First-principles data

Q: What does DFT-LDA give for Fe3Ni3Se8 (C2/m, No. 12) (-4.5% (001) biaxial strain)?
A: The longest distance from Se to its first shell of neighbours is 2.460 Å and the strain normal to the (001) plane is 4.033 %.

Task: estimate the DFT-LDA result for RbAgGeF6 (P3m1, No. 156) (+0.8% [0001] uniaxial strain) (remark: doubtful: it relaxed to a cell whose proportions differ from the given one's by over 8%).
Answer: energy relative to the unstrained cell 0.083 meV/atom and uniaxial stress, positive in tension 0.229 GPa

Q: What does Stillinger-Weber (force field) give for ordered ZnS0.5Se0.5 (R3m, No. 160) (-1.2% [0001] uniaxial strain)?
A: The energy relative to the unstrained cell is 1.080 meV/atom and the uniaxial stress, positive in tension is -1.337 GPa.

Q: What does DFT (PBEsol) give for Hf3Nb2CN4 (R-3m, No. 166) (shear strain of +1.8% between the [1-100] and [0001] directions)?
A: The mean distance to the nearest neighbour is 2.205 Å, the shortest distance from N to its first shell of neighbours is 2.209 Å and the longest distance from N to its first shell of neighbours is 2.285 Å.

Task: estimate the DFT (PBE) result for tungsten monophosphide (WP) (P6_3mc, No. 186).
Answer: density of states within about 0.2 eV of the Fermi level 0.628 states/eV per atom and mean Fermi velocity 4.505 10⁵ m/s

Task: estimate the PBE0@PBE result for GaAl4P3As2 (Imm2, No. 44) (under biaxial strain of +3% in the (001) plane, other dimensions fixed).
Answer: calculated band gap 2.75 eV

Task: estimate the MACE-MPA-0 (machine-learned potential) result for ScLuTi2O6 (P-3m1, No. 164).
Answer: volume 12.1 Å³/atom

Task: estimate the optB88-vdW result for GaAl2PAs2 (P3m1).
Answer: formation energy -0.54 eV/atom

Task: estimate the r2SCAN+D3(BJ) result for MoReS2Te2 (P-6m2).
Answer: formation energy -0.31 eV/atom

Q: What does DFT (PBEsol) give for Bi3Sb2Te5 (R-3m) (at 4.5 GPa)?
A: The change in volume is -7.975 %.

Q: What does PET-MAD-S 1.6 (machine-learned potential) give for PbBPF10 (P-62m, No. 189)?
A: The lowest optical phonon at the zone centre (negative if imaginary) is -63.51 cm⁻¹.

Task: estimate the DFT-LDA result for ordered Mg0.6Cd0.4O (Immm, No. 71) (+2% (001) biaxial strain).
Answer: volume 11.0 Å³/atom

Task: estimate the PET-OMAD-S (machine-learned potential) result for ZrMoN2 (P-6m2, No. 187) (+0.5% (0001) biaxial strain).
Answer: energy relative to the unstrained cell 0.673 meV/atom and mean in-plane stress, positive in tension 2.002 GPa

Task: estimate the RPBE result for In2GaAlSe6 (R3).
Answer: formation energy -0.56 eV/atom

Q: What does Tersoff (force field) give for SiGe (P63mc) (-4.5% biaxial strain in the (11-20) plane) (remark: without LO-TO splitting)?
A: The highest zone-center phonon is 558 cm-1.
Experiment gives Si0.5Ge0.5 (diamond-type random alloy, Fd-3m) a highest zone-centre phonon of 490 cm⁻¹ (film, 300 K, Raman scattering).

Task: estimate the DFT (PBEsol) result for ordered W0.5Mo0.5Co3 (P-6m2, No. 187) (at 5 GPa).
Answer: magnetic moment 0.18 μB/atom

Task: estimate the DFT-LDA result for arsenic(V) fluoride (AsF5) (I4/m, No. 87) (+0.8% (001) biaxial strain).
Answer: volume 12.0 Å³/atom
In the lab, unstrained AsF5 (P63/mmc) shows a volume of 15.42 Å³/atom (diffraction).

Q: What does PET-OMAD-S+D3(BJ) (machine-learned potential) give for ordered In0.5Al0.5N (Pna2_1, No. 33)?
A: The volume is 12.5 Å³/atom.

Task: estimate the DFT (PBE) result for high quartz (silicon(IV) oxide) (at 10 GPa).
Answer: electron effective mass 0.53 m_e
In experiments on SiO2 (amorphous), the electron mass is 0.5 m_e (film, tunnelling effective mass, thermally grown thin oxide, Fowler-Nordheim tunnelling).

Q: What does SevenNet-l3i5 (machine-learned potential) give for NaLiTa2O6 (R3, No. 146) (-2% (10-10) biaxial strain)?
A: The volume is 11.4 Å³/atom.

Task: estimate the rSCAN result for LiInFe4O8 (F-43m) (remark: not the ground state; doubtful: it includes the strain energy of another functional's geometry).
Answer: formation energy -1.71 eV/atom

Q: What does DFT (PBE) give for Co (Fm-3m)?
A: The bulk modulus is 211 GPa.
In the lab, it shows a bulk modulus of 187 GPa (fcc).

Q: What does DFT (PBE) give for MgMnOS (Cm, No. 8) (+1.2% [100] uniaxial strain)?
A: The longest distance from Mn to its first shell of neighbours is 2.417 Å and the mean transverse strain is -0.276 %.

Q: What does DFT (PBE) give for PbGe3 (Cmcm, No. 63)?
A: The density is 6.205 g/cm³, the mean distance to the nearest neighbour is 2.559 Å, the lattice constant a is 8.615 Å, the lattice constant b is 12.30 Å, the lattice constant c is 4.294 Å and the mean distance from the Pb site to its 4 nearest neighbours is 2.761 Å.